First-principles data

[PET-MAD-S 1.6 (machine-learned potential)] Li2CuBr3 [P-3m1]: volume per atom = 20.0 Å^3/atom
[PBE] CoNiSn2 [P4/mmm]: volume per atom = 16.0 Å^3/atom
[revPBE] Ni2CuSn [F-43m]: volume per atom = 13.8 Å^3/atom [experiment: Ni2CuSn (Fm-3m): volume 13.05 Å³/atom (diffraction)]
[PET-OMAD-S (machine-learned potential)] Cs2PbSnCl6 [P4/mmm]: volume per atom = 34.5 Å^3/atom